According to HSEsol, the (110) surface of ScAlN2 in P4/mmm (8.7 Å film) has an ionization energy of 4.38 eV.
At the HSE06@PBE level, a sheet of SnSSe in P21/m (2 layers) shows an ionization energy of 6.57 eV.
At the HSE06 level, a 2D sheet of BiSbSeTe2 in R3m, rhombohedral (1 ML) (remark: doubtful) shows an ionization energy of 5.48 eV.
At the PBE+D3(BJ) level, a 2D sheet of ZrSSe in P3m1, trigonal (2L) shows an ionization energy of 5.74 eV.
At the PBEsol level, a (10-10) slab of K2Sb2HfS6 in P-3, trigonal (film 17.6 angstroms in thickness) shows an ionization energy of 4.20 eV.
At the WC level, a (11-20) slab of CaBe2As2 in P-3m1, trigonal (film 3.9 angstroms in thickness) shows an ionization energy of 4.54 eV.
According to r2SCAN+rVV10, a sheet of Bi4S3Te3 in Cm (2 layers) (remark: doubtful) has an ionization energy of 4.85 eV.
In experiments on CdTe (F-43m), the ionisation energy is 5.8 eV. At the PBE+D3(BJ) level, the (10-10) surface of cinnabar CdTe in P3121 (17.0 Å film) shows an ionization energy of 4.59 eV.
According to HSE06@PBE, a (11-20) slab of w-boron nitride (film 6.4 angstroms in thickness) has an ionization energy of 7.36 eV.
According to HSE06, a 2D sheet of AlIn2GaSe4 (remark: doubtful) has an ionization energy of 6.50 eV.
At the PBE level, a (001) slab of rocksalt yttrium mononitride (film 7.4 angstroms in thickness) shows an ionization energy of 3.17 eV.
At the LDA level, a (100)-cut slab of Ga2O3 (gallia) (about 12 Å thick, with aluminum in place of the outermost gallium) shows an ionization energy of 7.01 eV.
According to PBE+rVV10L, a 2D sheet of ordered GaTe0.5Se0.5 in R3m, rhombohedral (2L) (remark: doubtful) has an ionization energy of 4.83 eV.
According to rev-vdW-DF2, a (100) slab of tetragonal BaCu2S2 (film 5.8 angstroms in thickness) has an ionization energy of 3.71 eV.
At the PBE level, a (010) slab of BaSeS in Cc, monoclinic (film 4.9 angstroms in thickness) shows an ionization energy of 5.25 eV.
When the (110) surface of InP (F-43m) is measured, the ionisation energy is 5.69 eV ((110) face, photoelectric threshold). According to PBEsol, a (110) slab of ZB indium(III) phosphide (film 8.3 angstroms in thickness) has an ionization energy of 5.24 eV.
At the optB88-vdW level, a (10-10) slab of LiSbTe2 in P-3m1, trigonal (film 11.1 angstroms in thickness) shows an ionization energy of 5.24 eV.
When GeS0.5Se0.5 (alloy, Pnma) is measured, the ionisation energy is 5.6 eV (XPS). At the HSE06@PBE level, a 2D sheet of ordered GeS0.5Se0.5 in Pmc21, orthorhombic (1 ML) shows an ionization energy of 4.90 eV.
At the optB88-vdW level, a (100) slab of MgHg3ZnTe5 in Imm2, orthorhombic (film 9.1 angstroms in thickness) shows an ionization energy of 5.29 eV.
According to PBE, the (110) surface of zinc-blende SiGe in F-43m (17.7 Å film, hydrogen-capped) has an ionization energy of 4.44 eV.
According to PBE, a 2D sheet of Hf3S4Se2 has an ionization energy of 5.95 eV.
Measurements on SiO2 (amorphous) find an ionisation energy of 9.4 eV. At the PBE level, a (110) slab of stishovite (silicon dioxide) (film 5.9 angstroms in thickness) shows an ionization energy of 8.13 eV.
At the PBEsol level, a (110) slab of zincblende boron phosphide in F-43m, cubic (film 12.8 angstroms in thickness) shows an ionization energy of 5.51 eV.
At the optB88-vdW level, the (0001) surface of alpha-quartz GeO2 in P3221 (9.6 Å film) shows an ionization energy of 8.48 eV.